When tetragonal ordered Hf0.5Zr0.5Se2 in I-4m2, No. 119 is calculated with DFT-PBEsol, the volume per atom is 25.4 Å^3/atom. We ran DFT-PBEsol on tetragonal ordered Sn0.5Si0.5O2 in I41md, No. 109 and found that its volume per atom is 10.0 Å^3/atom. We ran MACE-MPA-0 (machine-learned potential) on orthorhombic W2FeB2 in Immm, No. 71 and found that its volume per atom is 10.5 Å^3/atom. We ran PBE+D3(BJ) on HfTiN2Cl2 in P21/m and found that its volume per atom is 17.9 Å^3/atom. When triclinic ordered Cd0.6Hg0.2Mg0.1Zn0.1Se in P1, No. 1 is calculated with PET-OMat-S (machine-learned potential), the volume per atom is 29.1 Å^3/atom. When rhombohedral MgCd2Zn3O6 in R3, No. 146 is calculated with r²SCAN+rVV10, the volume per atom is 13.0 Å^3/atom. We ran PET-OMat-S+D3(BJ) (machine-learned potential) on rhombohedral InGaSe3 in R3m, No. 160 and found that its volume per atom is 25.4 Å^3/atom. We ran MACE-MPA-0+D3(BJ) (machine-learned potential) on orthorhombic Sn3ZnO4 in Pmm2, No. 25 and found that its volume per atom is 18.0 Å^3/atom. When PdF2-type magnesium difluoride is calculated with SevenNet-l3i5 (machine-learned potential), the volume per atom is 10.5 Å^3/atom. Experimentally, MgF2 (P42/mnm) has a volume of 10.88 Å³/atom (diffraction). We ran PET-OMat-S (machine-learned potential) on trigonal Al3PAs2 in P3m1, No. 156 and found that its volume per atom is 22.6 Å^3/atom. When Bi2NbVO8 in I-4m2 is calculated with PET-OMat-S (machine-learned potential), the volume per atom is 15.5 Å^3/atom. When monoclinic ScInGe2O7 in C2, No. 5 is calculated with MACE-MPA-0 (machine-learned potential), the volume per atom is 13.2 Å^3/atom. We ran SevenNet-l3i5 (machine-learned potential) on MgAl2Se4 in Fd-3m and found that its volume per atom is 22.7 Å^3/atom. When monoclinic Li3AlGa2S3Se3 in Cm, No. 8 is calculated with MACE-MPA-0 (machine-learned potential), the volume per atom is 17.9 Å^3/atom. We ran DFT (LDA) on cubic Mg3NiO4 in Pm-3m, No. 221 (remark: not the ground state) and found that its volume per atom is 8.9 Å^3/atom. When RuCuAl4 in I422 is calculated with SevenNet-0 (machine-learned potential), the volume per atom is 15.5 Å^3/atom. We ran DFT-PBE on rhombohedral LaIn3 in R-3m, No. 166 and found that its volume per atom is 27.6 Å^3/atom. When triclinic Re3Se4Cl in P-1, No. 2 is calculated with PBE+D3(BJ), the volume per atom is 21.8 Å^3/atom. We ran SevenNet-l3i5+D3(BJ) (machine-learned potential) on rhombohedral zinc germanium dinitride in R3m, No. 160 and found that its volume per atom is 11.7 Å^3/atom. As measured, ZnGeN2 (Pna21) has a volume of 11.40 Å³/atom (diffraction). When orthorhombic MoGeSi in Cmmm, No. 65 is calculated with MACE-MPA-0 (machine-learned potential), the volume per atom is 14.6 Å^3/atom. We ran PBE+D3(BJ) on α-titanous chloride and found that its volume per atom is 22.5 Å^3/atom. In the lab, it shows a volume of 24.04 Å³/atom (diffraction). When rhombohedral ZnSiCS in R3m, No. 160 is calculated with PBE+D3(BJ), the volume per atom is 15.4 Å^3/atom. We ran DFT-r2SCAN on tetragonal Sn2Si5C in P-42m, No. 111 and found that its volume per atom is 20.2 Å^3/atom. When tetragonal NaAgPtH4 in I-4m2, No. 119 is calculated with DFT-PBEsol, the volume per atom is 11.2 Å^3/atom.